When the V_Ta⁰ defect in B2 TaW (32-atom cell, Ta-rich) is calculated with PBE (remark: doubtful), the defect formation energy is 4.82 eV. We ran MACE-MPA-0 (machine-learned potential) on the P_O defect in RbTlO (P4/nmm) (1 in 8) and found that its substitutional energy is 3.95 eV. We ran PBEsol on the (110) facet of Fe₂PtPd (Pmmm) (8.7 Å film) and found that its E_surf is 2.07 J/m². We ran HSE06 on the (001) surface of scheelite-type RbTcO4 (I41/a) (13.1 Å film) and found that its ionization potential (IP) is 8.65 eV. We ran PBE on the (110) facet of B3 aluminum arsenide (6.1 Å film) and found that its E_surf is 0.76 J/m². We ran LDA on the (11-20) facet of CdZnSSe (P3m1) (6.1 Å film) (remark: doubtful: it includes the strain energy of another functional's geometry) and found that its E_surf is 0.40 J/m². When rutile rhodium dioxide is calculated with LDA (remark: doubtful: it includes the strain energy of another functional's geometry), the ΔEf is -1.16 eV per atom. Experimentally, RhO2 (P42/mnm) has a formation enthalpy of -245 kJ/mol (extrapolated from measurements at 850 to 1,050 K, at 298 K, from a solid-state electrochemical cell's emf). We ran HSE06@PBE on the (11-20) facet of LaAgO₂ (R-3m) (7.7 Å film) and found that its ionization potential (IP) is 5.49 eV. We ran PBE0@PBE on a two-dimensional (2D) nanosheet of gallium selenide and found that its EA is 3.01 eV. We ran MACE-MPA-0+D3(BJ) (machine-learned potential) on a two-dimensional (2D) nanosheet of As₄S₃Se₃ (Cm) (2 layers) and found that its energy of cleavage is 0.33 J/m². When the (010) facet of TaTiSi₂ (Pmc2₁) (14.9 Å film) is calculated with PBEsol, the avg. NN distance rNN is 2.463 Å, the slab thickness between the outermost nuclei is 14.06 Å and the separation of the closest pair of atoms is 2.366 Å. We ran r²SCAN on Hf substituting for Zr in D019 ZrNi3 (P63/mmc) (16.7% Hf) and found that its electronic DOS in a window of about ±0.4 eV centered on the Fermi energy is 0.333 states/eV per atom. When a (001) surface slab of RhCo (about 8 Å thick ({10-11} on the underlying hexagonal axes), with Pt for the outermost Co) is calculated with r²SCAN, the electronic DOS in a window of about ±0.2 eV centered on the Fermi energy is 1.010 states/eV per atom, the degree of spin polarisation around EF is -16.88 % and the largest single-site spin moment (m_max) is 2.245 μ_B. When the (100) facet of RuNiSi₂ (P2₁) (13.7 Å film) is calculated with PBEsol, the avg. NN distance rNN is 2.342 Å, the slab thickness between the outermost nuclei is 12.60 Å and the separation of the closest pair of atoms is 2.292 Å. We ran PBEsol on the (0001) facet of hcp titanium (18.3 Å film) and found that its electronic DOS in a window of about ±0.2 eV centered on the Fermi energy is 1.365 states/eV per atom. We ran MACE-MPA-0+D3(BJ) (machine-learned potential) on Br substituting for S in 1T-HfS2 (P-3m1) (under -3% of biaxial strain in the (0001) plane, 1 in 18) and found that its substitutional energy is -0.16 eV. When Sr2PbO4-type cadmium stannate is calculated with LDA, the computed energy band gap is 0.30 eV. We ran HSEsol on the N_O defect (site 1 of 8) in MoCr₃O₈ (Pm) (12.5% N) and found that its total magnetization of the cell is 7 μ_B and its largest single-site spin moment (m_max) is 2.221 μ_B. When the (11-20) facet of NaCoOTe (R3m) (6.5 Å film) is calculated with PBEsol (remark: doubtful: the cells may differ in a second way, such as a distortion that only some of them made, so their differences needn't come from the stated change), the net spin moment is 0.25 Bohr magnetons per atom. When a sheet of 1T-HfSe2 (P-3m1) (1 layer) is calculated with LDA, the EA is 5.25 eV. We ran LDA on the (100) facet of WTiO₄ (I-4m2) (7.7 Å film) and found that its work function Φ is 4.20 eV. When the (0001) surface of α-quartz SiO2 (P3121) (10.9 Å film) is calculated with MACE-MPA-0 (machine-learned potential), the E_surf is 2.20 J/m². Measurements on SiO2 (quartz, P3121) find a mean surface energy of 0.78 J/m² (powder). We ran PBEsol on the (111) surface of HfIr3 (Pm-3m) (4.5 Å film) and found that its computed energy band gap is 0.00 eV. We ran r²SCAN on Sr4Bi3 (I-43d) (remark: doubtful) and found that its electronic DOS in a window of about ±0.4 eV centered on the Fermi energy is 0.552 states/eV per atom. We ran PBEsol on Cs₂Li₂Br₃Cl (P4mm) and found that its harmonic mean of the directional hole effective masses is 0.816 m_e and its ΔH_mix relative to CsLiBr₂ (P4/nmm) and CsLiCl₂ (P4/nmm) is 7.545 meV per atom. We ran PET-OMAD-S+D3(BJ) (machine-learned potential) on Cd3Hg2SeTe4 (I-4m2) (remark: without LO-TO splitting) and found that its ω_max(Γ) is 178 1/cm. When Ti₂ZrNbO₈ (C222) is calculated with LDA, the net spin moment is 0.00 Bohr magnetons per atom. We ran rev-vdW-DF2 on the (100) facet of Cd₅S₂Se₂Te (Imm2) (6.4 Å film) and found that its EA is 4.16 eV. We ran PBE on the (001) facet of δ-titanium nitride (10.6 Å film) and found that its work function Φ is 2.90 eV. Measurements on TiN (Fm-3m) find a work function of 3.74 eV. When WMoGe2Si2 (C2/m) is calculated with PBEsol, the separation of the closest pair of atoms is 2.622 Å. We ran r²SCAN on Ga₇AlSb₃As₅ (Pm) and found that its harmonic mean of the directional hole effective masses is 0.110 m_e. When the (11-20) surface of MoSiC2 (P3m1) (4.6 Å film) is calculated with PBEsol, the electronic DOS in a window of about ±0.2 eV centered on the Fermi energy is 0.486 states/eV per atom.